- Li2RuF (R-3m): r2SCAN theoretical E_gap 0.00 eV
- TcAlSi (P4/nmm): HSE06 theoretical E_gap 1.36 eV
- PdPtGe2Se2 (P2_1): LDA theoretical E_gap 0.16 eV
- potassium iodate (KIO3) (P1): r2SCAN theoretical E_gap 3.46 eV
- ordered K0.25Li0.75Br (I-42m): GW (G₀W₀@r2SCAN) theoretical E_gap 7.38 eV
- ordered CsBr0.5Cl2.5 (P2_1/m): r2SCAN+rVV10 theoretical E_gap 2.75 eV
- SrMgH4 (Cmc2_1): HSE06 theoretical E_gap 3.64 eV
- Zr5FeSn2 (I4/mcm): r2SCAN+rVV10 theoretical E_gap 0.00 eV
- SrCu2O2 (I41/amd): HSE06 theoretical E_gap 3.19 eV [experimental value: optical gap 3.3 eV (tetragonal, direct, approximate)]
- Pb2AlTaO6 (Fm-3m): HSE06 theoretical E_gap 3.76 eV
- Rb2Au3Bi (R3m): HSE06 theoretical E_gap 0.00 eV
- LiSiBO4 (I-4): r2SCAN theoretical E_gap 7.40 eV
- CsLaO2 (P6_3/mmc): HSE06 theoretical E_gap 4.26 eV
- ordered Cs0.5Li0.5Cl (P4/nmm): DD-r2SCANH with spin-orbit coupling theoretical E_gap 8.54 eV
- post-perovskite CaRhO3: PBEsol theoretical E_gap 0.00 eV
- Cu2SiSeS2 (Imm2): HSE06 theoretical E_gap 1.26 eV
- SrLaOs2N4 (I4/mmm): PBEsol theoretical E_gap 0.00 eV
- ThRhPdH (P-6m2): r2SCAN theoretical E_gap 0.00 eV
- K3PtGe4 (Pmmn): r2SCAN theoretical E_gap 0.00 eV
- Sc2CP (P6_3/mmc): r2SCAN theoretical E_gap 0.00 eV
- Pb3In2Se6 (C2/m): HSE06 theoretical E_gap 0.36 eV
- K2BiH (Pnma): G0W0 with spin-orbit coupling theoretical E_gap 1.53 eV
- MgSc2O4 (R3m): HSE06 theoretical E_gap 5.88 eV
- InPS4 (I-4): HSE06+D3 theoretical E_gap 3.54 eV [experimental value: band gap 3.44 eV]